Computed values

AuCd3 [P63cm, #185]
functional: DFT-r2SCAN
width of the hyperbolic region: 0.00 eV
interband ε_2 averaged over 800–2500 nm: 29

V2P5O16 [P2/c]
functional: r2SCAN+U
stiffness matrix element C46: 5.3 GPa

Pd9Ag2Sb [P4/mmm, #123], Sb-121 Mossbauer data
functional: DFT-r2SCAN
isomer shift (IS) at the Sb site relative to InSb: 0.81 mm/s
nuclear quadrupole coupling constant of antimony: 1.74 mm/s
V_zz at the Sb nucleus: -3.97 ×10²¹ V/m²
EFG asymmetry (Sb): 0.00

CaLaCuTeS2 [Cmcm, #63]
functional: r2SCAN+rVV10
electron band mass: 0.83 m_0

Cu2ZnSnTe3Se [Cm, #8]
functional: r2SCAN+rVV10
solar-weighted absorptance of an optically thick sample: 68 %
T_vis of a 10 nm film: 53 %
width of the hyperbolic region: 0.00 eV
interband ε_2 averaged over 800–2500 nm: 6.4

inverse perovskite Pr3InN
functional: r2SCAN+rVV10
volume: 25.9 Å3/atom
measured: volume = 25.14 Å³/atom (diffraction)

KNaTl2I4 [P2/m]
functional: DFT-HSE06
calculated bandgap energy: 3.51 eV

Zr2CBi [R3m, #160]
functional: DFT-r2SCAN
volume: 18.8 Å3/atom